C20H10CoN12 (P-1): theory against experiment

### Volume
| source | value | notes |
|---|---|---|
| lab | 12.17 Å³/atom | 298 K, diffraction |
| r²SCAN+rVV10 | 11.43 Å³/atom | calculated |